Within PET-MAD-S 1.6+D3(BJ) (machine-learned potential), C7F5N in Pc is found to have a volume of 13.0 Å³ per atom. Measurements on C7F5N (Cmce) find a volume of 12.91 Å³/atom (180 K, diffraction).